Calculated properties

| compound | symmetry | experimental value | theory | remark | result |
|---|---|---|---|---|---|
| CrH(NH2)2 | C2/c | - | DFT-r2SCAN | - | calculated minimum direct energy gap 2.55 eV |
| ZnAlO(PO₄) | C2/m | - | DFT-r2SCAN | - | density 3.70 g/cc; E_coh 5.37 eV/atom |
| CaSi2B2O8 | Pnma | - | DD-r2SCANH | - | difference between the lowest direct and fundamental band gaps (E_dir − Eg) in DD-r2SCANH 0.00 eV |
| pyrochlore Bi₂Ti₂O₇ | - | - | DFT-r2SCAN | - | density 7.56 g/cc; energy relative to competing phases 56 meV atom⁻¹; E_coh 5.45 eV/atom |
| demicheleite-(Cl) (BiSCl) | - | band gap 1.89 eV (SbSI type) | HSEsol | - | calculated bandgap energy 2.55 eV |
| CaZn₂P₂ | P3̄m1 | - | r2SCAN+rVV10 | - | shear modulus G 51 GPa; E-modulus 126 GPa |
| NdPtIn | Pnma | - | DFT-PBE | - | ΔHf -0.93 eV/atom |
| Li₂GeVO₅ | P4/nmm | - | r2SCAN+rVV10 | - | largest local moment 0.70 μ_B; volume magnetization μ0M 0.00 T; E(lowest non-FM order) − E(FM) -1 meV per magnetic atom |
| BaTiS₃ | P2₁ | - | DFT-r2SCAN | - | density 4.00 g/cc; energy relative to competing phases -12 meV atom⁻¹; E_coh 5.06 eV/atom |
| LiMnB₄ | P6/mmm | - | DFT-r2SCAN | - | K0 141 GPa |
| NaAuF₂ | R3̄m | - | DFT-r2SCAN | - | net magnetization 0.00 Bohr magnetons per atom |
| W₂ReN₃ | P4/mmm | - | DFT-r2SCAN | - | net magnetization 0.00 Bohr magnetons per atom |
| Cs₂NaCrBr₆ | P3̄m1 | - | r2SCAN+rVV10 | - | net magnetization 0.00 Bohr magnetons per atom |
| sperrylite (PtAs₂) | - | formation enthalpy -176 kJ/mol (give or take 0.051, at 298 K, from decomposition pressures by torsion effusion) | DFT-r2SCAN | - | ΔHf -0.59 eV/atom |
| AgMnF₆ | P2/c | - | r2SCAN+U | the magnetic order is undecided | largest local moment 2.51 μ_B; volume magnetization μ0M 0.33 T; E(lowest non-FM order) − E(FM) 0.0 meV per magnetic atom |
| MgSnN₂ | Pmc2₁ | - | DFT-r2SCAN | - | net magnetization 0.00 Bohr magnetons per atom |